Compound	Symmetry	Functional	Cell volume per atom [Å³/atom]	observed
A15 Cr3Si	-	r²SCAN	11	volume = 11.81 Å³/atom (diffraction)
ZnHfN2	Pna21, No. 33	r2SCAN+rVV10	13	-
LaFeTeO6	P-31c, No. 163	r²SCAN	14	-
KMg5Pt2	Immm, No. 71	r2SCAN+rVV10	24	-
chalcopyrite TlCuSe2	-	r2SCAN+rVV10	25	volume = 24.81 Å³/atom (diffraction)
LaYCu3	Cmcm, No. 63	r²SCAN	21	-
Y2V2O7	Fd-3m	r2SCAN+U	11	-
HfGeTe4	Cmc21	rev-vdW-DF2	29	volume = 29.03 Å³/atom (290 K, diffraction)
In3Te2Se	I4/mmm, No. 139	r2SCAN+rVV10	28	-
Li2CoAlO4	C2/m	r2SCAN+rVV10	8	-
Sn2Sb2Se5	P-3m1, No. 164	r2SCAN+rVV10	27	-
Gd8Nb7O28(PO4)	C2, No. 5	r²SCAN	13	-